At the HSE06 level, BAlAs$_2$ (Pmm2, no. 25) ((001) plane strained biaxially by -1.5%) shows a lowest optical phonon frequency at Γ (imaginary shown as negative) of 70.01 cm⁻¹.
At the HSE06 level, BaAu$_2$As$_2$ (barium gold arsenide) (P2$_1$/m, no. 11) shows a calculated bandgap of 0.00 eV.
According to LDA, Bi$_2$Ba$_2$O$_2$Se$_3$ (C2/m, no. 12) has a V/N of 25.4 Å³ per atom. In the lab, Bi2Ba2O2Se3 (P21/c) shows a volume of 26.45 Å³/atom (295 K, diffraction).
According to PBEsol, Zr6CO2 (P-31m) has a ΔE$_f$ of -1.48 eV atom⁻¹.
According to MACE-MPA-0 (machine-learned potential), Zr2TaC2 (C2/c) has a lowest optical phonon frequency at Γ (imaginary shown as negative) of 88.92 cm⁻¹.
At the r²SCAN level, LiAg3 (Pm-3m) shows a ρ of 8.300 g cm⁻³, a mean nearest-neighbour (NN) spacing of 2.859 angstrom, a unit cell dimension a of 4.044 angstrom and a mean distance d$_{avg}$ of the 12 nearest atoms from the Li site of 2.859 angstrom.
According to PET-OMat-S (machine-learned potential), Ag$_2$ZnCl$_4$ (silver zinc chloride) (I-42m, no. 121) (remark: without LO-TO splitting) has an ω$_{max}$(Γ) of 267 cm⁻¹.
According to r²SCAN, half-Heusler PdTiGe has a n$_e$ − n$_o$ of 0.000.
At the r²SCAN level, W2IrAg (Pmmm) shows an electron-phonon resistivity at 300 K of 18.9 uOhm cm.
According to r²SCAN, intermetallic Li$_2$Cu (I4/mmm, no. 139) (remark: without LO-TO splitting) has an ω$_{max}$(Γ) of 352 cm⁻¹.
According to r²SCAN, MoRu$_2$Si (molybdenum ruthenium silicide) (P4/mmm, no. 123) has an elastic stiffness c13 of 223.8 GPa, an elastic stiffness c33 of 429.6 GPa, an elastic stiffness c44 of 163.5 GPa, a polycrystalline Poisson's ratio ν (Hill average) of 0.283, a longitudinal sound velocity v$_l$ (polycrystalline) of 7.015 km/s and an aggregate shear-wave velocity V$_S$ of 3.858 km/s.
According to r²SCAN, intermetallic RuRhAl$_2$ (Fm-3m, no. 225) has a calculated bandgap of 0.00 eV.
According to DD-PBE0, InAl2BN4 (P-42m) (+1.2% uniaxial strain along [001]) has a calculated direct gap E$_g$,dir of 3.421 eV.
At the HISS level, Ga$_2$CaS$_2$Te$_2$ (C2, no. 5) shows an electron effective mass of 0.50 m0.
At the LDA level, 1T-VSe2 (P-3m1) (-1% uniaxial strain along [0001]) (remark: doubtful) shows a V/N of 18.0 Å³ per atom.
According to LDA, Hf$_4$N$_3$O (Cmmm, no. 65) has an average DOS within approximately ±0.2 eV of the Fermi level of 0.338 states/eV per atom.
At the SevenNet-0 (machine-learned potential) level, ordered Cd$_{0.25}$Zn$_{0.75}$Te (P-4m2, no. 115) (under biaxial strain of +1.6% in the (001) plane, other dimensions fixed) shows a ΔE vs. the undeformed cell of 4.161 meV/atom and a half-trace of the in-plane stress tensor (compression negative) of 1.274 GPa.
At the r²SCAN level, Cs$_2$SeBr$_6$ (Fm-3m, no. 225) shows a calculated direct gap E$_g$,dir of 2.354 eV.
According to MACE-MPA-0 (machine-learned potential), intermetallic W$_5$Mo$_4$ (C2/m, no. 12) (remark: without LO-TO splitting) has an ω$_{max}$(Γ) of 254 cm⁻¹.
According to PET-OMAD-S (machine-learned potential), Al$_2$GaP$_2$Sb (Imm2, no. 44) has a Voigt–Reuss–Hill shear modulus of 34.99 GPa, a Young's modulus (Voigt–Reuss–Hill average) of 89.92 GPa, a polycrystalline Poisson's ratio ν (Hill average) of 0.285, a Vickers hardness predicted by an empirical model of 5.284 GPa, a longitudinal sound velocity v$_l$ (polycrystalline) of 5.594 km/s and an aggregate shear-wave velocity V$_S$ of 3.068 km/s.
According to PBEsol, Sc$_4$O$_2$SbTe (P-6m2, no. 187) has an electron-phonon resistivity at 300 K of 45.1 uOhm cm.
At the SevenNet-0 (machine-learned potential) level, Y$_2$Sc$_6$O (yttrium scandium oxide) (Fm-3m, no. 225) shows a V/N of 23.9 Å³ per atom.
At the r2SCAN+D3(BJ) level, MoTaHf$_2$S$_4$Se$_4$ (C2/m, no. 12) (remark: not the ground state) shows an average DOS within approximately ±0.4 eV of the Fermi level of 0.227 states/eV per atom, a spin polarisation near the Fermi level of 28.11 % and a largest local spin magnetic moment μ$_{spin}$ of 1.952 μB.
According to PBEsol on HSE06 bands+SOC, AlBN$_2$ (P3m1, no. 156) has an electron mobility (directional average, 300 K) of 138.8 cm²/(V s), an electron mobility (⊥ c, 300 K) of 99.10 cm²/(V s) and an electron mobility parallel to c at 300 K of 218.3 cm²/(V s).
At the LDA level, Ti5Cr (Cmmm) (remark: doubtful: it includes the strain energy of another functional's geometry) shows a ΔE$_f$ of 0.05 eV atom⁻¹.
According to HSE06, Ag2Zn2In2TeSe5 (P1) (remark: doubtful: it includes the strain energy of another functional's geometry) has a formation energy referenced to the Cm phases of AgZnInTe$_3$ and AgZnInSe$_3$ of 6.270 meV/atom.
At the PBEsol level, K$_2$CsOCl (P4/mbm, no. 127) shows a ρ of 2.997 g cm⁻³, a mean nearest-neighbour (NN) spacing of 2.820 angstrom, a unit cell dimension a of 7.116 angstrom, a length of lattice vector c of 5.745 angstrom and a mean distance d$_{avg}$ of the 2 nearest atoms from the Cs site of 2.872 angstrom.
At the WC level, CuS (copper sulfide) (F-43m, no. 216) shows an average DOS within approximately ±0.2 eV of the Fermi level of 0.792 states/eV per atom and a Fermi-surface average of v$_F$ of 5.097 10⁵ m/s.
According to r²SCAN, intermetallic Ru$_3$Ir$_2$Ag (P3m1, no. 156) has a ρλ product along [001] of 13.45 10⁻¹⁶ Ω m².
At the LDA level, VK$_3$S$_2$Se$_2$ (Cmm2, no. 35) (remark: doubtful) shows a directional harmonic mean hole mass ⟨1/m$_h$*⟩⁻¹ of 7.036 m0.
At the r²SCAN level, PbTiF$_6$ (lead titanium fluoride) (Fm-3m, no. 225) (uniaxial strain ε = -1.5% along [001]) (remark: without LO-TO splitting) shows an ω$_{max}$(Γ) of 642 cm⁻¹.
At the HSE06 level, AlSnO$_3$ (aluminum tin oxide) (P-31m, no. 162) shows a calculated direct gap E$_g$,dir of 3.468 eV.